First-principles data

Calculations on monoclinic ordered Hf₀.₂₅Ti₀.₇₅Si (#6) with GGA-PBE yield an a of 5.079 Å, a cell length b of 3.681 Å, a c-axis lattice parameter of 6.641 Å, a mass density of 5.810 g/cc, a ⟨dNN⟩ of 2.513 Å and an interaxial angle β in the conventional cell of 90.51 °.
Calculations on tetragonal ordered CdS₀.₅Se₀.₅ (#123) with GGA-PBE yield an a of 3.982 Å, a c-axis lattice parameter of 5.629 Å, a mass density of 6.247 g/cc and a ⟨dNN⟩ of 2.814 Å.
With rev-vdW-DF2, we obtain for Mo2STe3 (P3m1) (-1% biaxial strain in the (0001) plane) a hole effective mass (harmonic mean over directions) of 1.552 m0, an E_strained − E_unstrained of 2.845 meV per atom and an average in-plane stress (tensile positive) of -1.853 GPa.
Measurements on unstrained Ni1 Si1 (Pnma) find a band gap of 0 eV (a metal, no gap). Calculations on orthorhombic Ni1 Si1 (#59) (uniaxially strained by -1.5% along [100]) with r²SCAN yield a calculated band-gap energy of 0.00 eV.
With GGA-PBEsol, we obtain for tetragonal C2 Lu6 Sn1 Zn1 (#123) an electronic density of states near the Fermi level (within about 0.2 eV) of 0.375 states/eV per atom.
Calculations on rhombohedral Fe1 Ni3 S8 (#148) with GGA-PBEsol yield a V/N of 13.7 Å³ per atom.
Calculations on trigonal As2 B3 N2 Sb1 (#156) with AM05 yield a calculated band-gap energy of 0.00 eV.
Calculations on monoclinic Cd1 Hg1 Mg4 O6 (#10) with DFT-LDA yield a conduction-band effective mass of 0.27 m0.
Calculations on orthorhombic Pb1 S3 Zr1 (#62) (ε_biax = -3.6% in the (010) plane) with GGA-PBE yield a hole effective mass (harmonic mean over directions) of 0.768 m0, an E_strained − E_unstrained of 12.53 meV per atom and an average in-plane stress (tensile positive) of -2.386 GPa.
Calculations on rhombohedral O8 Ru1 Ta3 (#148) (fixed RuIr₃O₈ cell) with r²SCAN (remark: doubtful: the average over energy may be far from the value at the Fermi level itself, and can even change the other way) yield an electronic density of states near the Fermi level (within about 0.4 eV) of 0.273 states/eV per atom.
With GGA-PBEsol, we obtain for MgLa2TiO6 (P21/c) (+2.25% shear strain between [010] and [100]) an E_strained − E_unstrained of 1.579 meV per atom and a shear stress of 1.874 GPa.
With HSE, we obtain for monoclinic ordered Sn₀.₅Ge₀.₅Te (#12) (ordered, space group C2/m) (remark: doubtful: it includes the strain energy of another functional's geometry) an energy relative to the ordered C2 structure of 16.32 meV per atom.
Calculations on NaAlSi (P4/nmm) (+1.5% biaxial strain in the (001) plane) with DFT-LDA yield an electronic density of states near the Fermi level (within about 0.2 eV) of 0.138 states/eV per atom, an E_strained − E_unstrained of 2.860 meV per atom and an average in-plane stress (tensile positive) of 1.583 GPa.
Calculations on Fe8Co5Ni3 (P2/m) (+1.6% biaxial strain in the (001) plane, other dimensions held) with GGA-PBEsol yield a total magnetic moment per atom of 2.08 μB per atom.
Calculations on PtNi3Si8 (Cmmm) with r²SCAN yield an electronic density of states near the Fermi level (within about 0.4 eV) of 0.272 states/eV per atom.
With GGA-PBE, we obtain for monoclinic N6 Nb2 Ta3 V1 (#6) a shortest Nb–X distance (X in the first shell) of 2.197 Å and a longest Nb–neighbour distance in the first coordination sphere of 2.271 Å.
Calculations on tetragonal Cu1 Mn1 Rb1 S2 (#119) with GGA-PBEsol yield a conduction-band effective mass of 0.86 m0.
Calculations on cubic Ca1 Mg4 Sc1 (#216) with MACE-MPA-0 (machine-learned potential) (remark: without LO-TO splitting) yield a highest-frequency Γ mode without LO–TO splitting of 304 cm^-1.
Calculations on rhombohedral ordered Ge₁.₅Si₁.₅N₄ (#146) (ε_biax = -0.8% in the (0001) plane) with DFT-LDA yield a conduction-band effective mass of 0.42 m0.
Measurements on RhMg (Pm-3m) find a volume of 14.88 Å³/atom (diffraction). With RPBE, we obtain for B2 RhMg a V/N of 15.7 Å³ per atom.
Calculations on hexagonal Ag1 Co1 (#187) with EAM (force field) yield an elastic stiffness constant C44 of 37.50 GPa, a polycrystalline Poisson's ratio ν (Hill average) of 0.355, a polycrystalline longitudinal sound velocity of 4.590 km s⁻¹, a S-wave velocity of the polycrystalline material of 2.174 km s⁻¹ and a Debye characteristic temperature from elastic data of 300.2 K.
With GGA-PBE, we obtain for Hf2S (P63/mmc) (at 12 GPa) (remark: without LO-TO splitting) a highest-frequency Γ mode without LO–TO splitting of 356 cm^-1.
Calculations on hexagonal Co3 Pt2 Re3 (#187) with GGA-PBEsol yield a ΔHf of -0.03 eV/atom.
Calculations on tetragonal Bi1 Nb1 (#109) with PET-MAD-S 1.6 (machine-learned potential) yield a frequency of the lowest Γ-point optical mode (negative values denote imaginary frequencies) of 94.04 cm^-1.
Calculations on rhombohedral Ga1 La1 O6 Sc2 (#146) (ε_biax = -3.6% in the (101̄0) plane) with PET-OMAD-S+D3(BJ) (machine-learned potential) yield an E_strained − E_unstrained of 19.30 meV per atom and an average in-plane stress (tensile positive) of -7.098 GPa.
With PBE+D3(BJ), we obtain for trigonal Re1 S1 Se1 (#164) a bulk modulus of 55 GPa.
Calculations on monoclinic Mn1 Na1 O2 (#12) (fixed NaNiO₂ cell) with r²SCAN yield a total magnetic moment per atom of 1.00 μB per atom.
Calculations on cubic Ge1 Mg2 O4 (#227) (ε_biax = +2% in the (110) plane) with GLLB-SC (remark: doubtful) yield a hole effective mass (harmonic mean over directions) of 1.109 m0.
Calculations on As1 Ga1 (strained +3% in shear between [110] and [001]) with bond-order (force field) yield an E_strained − E_unstrained of 3.055 meV per atom and a shear stress of 1.440 GPa.
With r²SCAN+D3(BJ), we obtain for BiSb3Se6 (R3m) (+1.5% shear strain between [1-100] and [0001]) an E_strained − E_unstrained of 0.394 meV per atom and a shear stress of 0.313 GPa.
With HSE, we obtain for rhombohedral O6 Pb1 Rb2 S1 Se1 (#166) a calculated minimum direct band gap of 4.572 eV.
Calculations on CdO (F-43m) (+2% biaxial strain in the (110) plane) with MACE-MPA-0 (machine-learned potential) yield a frequency of the lowest Γ-point optical mode (negative values denote imaginary frequencies) of 287.4 cm^-1.